{"formula": "monoclinic Ag2As2S3Te3", "sg": "#8", "xc": "GGA-PBEsol", "remark": "doubtful: it includes the strain energy of another functional's geometry", "formation energy [eV per atom]": 0.07}
{"formula": "orthorhombic ordered Mg0.75Zn0.25F2", "sg": "#71", "xc": "GGA-PBEsol", "formation energy [eV per atom]": -3.25}
{"formula": "monoclinic ordered Mg0.5Zn0.5O", "sg": "#12", "case": "uniaxially strained by +3% along [010]", "xc": "MACE-MPA-0 (machine-learned potential)", "energy relative to the unstrained structure [meV atom⁻¹]": 5.923, "applied uniaxial stress (σ > 0 for tension) [GPa]": 6.149}
{"formula": "LiBiNb2O6", "sg": "P4/mmm", "xc": "r²SCAN", "formation energy [eV per atom]": -2.17}
{"formula": "Mg2ZrO4", "sg": "Fd-3m", "xc": "GGA-PBE", "elastic stiffness c44 [GPa]": 85.28, "ν_VRH": 0.309, "speed of sound (longitudinal, polycrystalline) [km s⁻¹]": 7.406, "transverse wave speed cT in a polycrystalline solid [km s⁻¹]": 3.895, "Debye temperature from elastic constants [K]": 569.9}
{"formula": "LuPd2", "sg": "I4/mmm", "xc": "GGA-PBE", "remark": "without LO-TO splitting", "highest optical phonon frequency at Γ [cm⁻¹]": 138}
{"formula": "trigonal NbSi3C2Ge2", "sg": "#156", "xc": "PET-MAD-S 1.6 (machine-learned potential)", "shear modulus (VRH average) [GPa]": 45.40, "modulus of elasticity (Hill average) [GPa]": 120.8, "elastic stiffness c11 [GPa]": 172.3, "elastic stiffness c12 [GPa]": 70.05, "elastic stiffness c13 [GPa]": 87.76, "elastic stiffness c33 [GPa]": 266.8}
{"formula": "trigonal ordered Si0.5Ge0.5", "sg": "#156", "case": "uniaxially strained by +1.2% along [11-20]", "xc": "GFN1-xTB (tight binding)", "remark": "without LO-TO splitting", "highest optical phonon frequency at Γ [cm⁻¹]": 432, "measured": "Si0.5Ge0.5 (diamond-type random alloy, Fd-3m): highest zone-centre phonon 490 cm⁻¹ (film, 300 K, Raman scattering)"}
{"formula": "Janus SnSSe", "sg": "#156", "xc": "PBE+D3(BJ)", "remark": "doubtful", "average ε∞": 10.19, "isotropically averaged refractive index n(λ → ∞)": 3.193}
{"formula": "NbSnSSe3", "case": "sheet, on the lattice of VSnSSe3", "xc": "GGA-PBE", "mean density of states in a window of roughly ±0.2 eV centred on EF [states/eV per atom]": 0.453}
{"formula": "MgZn5O6", "sg": "P3m1", "case": "-2% uniaxial strain along [1-100]", "xc": "r²SCAN", "avg. transverse strain εT [%]": 0.744}
{"formula": "tetragonal Mn6GaSnC2", "sg": "#123", "xc": "LDA", "formation energy [eV per atom]": -0.10}
{"formula": "α-quartz GeO2", "sg": "P3121", "case": "-1.2% biaxial strain in the (0001) plane", "xc": "LDA", "relative change in the (0001) interplanar spacing [%]": 0.535}
{"formula": "monoclinic ordered Ta0.5Nb0.5Bi", "sg": "#7", "xc": "PET-OMAD-S (machine-learned potential)", "shear modulus (VRH average) [GPa]": 42.61, "modulus of elasticity (Hill average) [GPa]": 114.1, "ν_VRH": 0.339, "speed of sound (longitudinal, polycrystalline) [km s⁻¹]": 3.690, "transverse wave speed cT in a polycrystalline solid [km s⁻¹]": 1.824, "Debye temperature from elastic constants [K]": 216.2}
{"formula": "α-FeSO4", "sg": "Cmcm", "case": "+1.2% uniaxial strain along [100]", "xc": "GGA-PBE", "lattice parameter along the a axis [Å]": 5.373, "b lattice parameter [Å]": 8.102, "lattice constant c [Å]": 6.691, "D_calc [g/cm3]": 3.464, "mean nearest-neighbour (NN) spacing [Å]": 1.582, "distance from oxygen to the closest atom in its first coordination shell [Å]": 1.484, "measured": "unstrained FeSO4 (α, CrVO4 type, Cmcm): density 3.65 g/cm³ (powder, X-ray density)"}
{"formula": "tetragonal Ba2Mn2Sb3Bi", "sg": "#107", "case": "(001)-plane biaxial strain: +3%", "xc": "PET-OMat-S (machine-learned potential)", "energy relative to the unstrained structure [meV atom⁻¹]": 7.454, "mean in-plane stress (negative in compression) [GPa]": 1.303}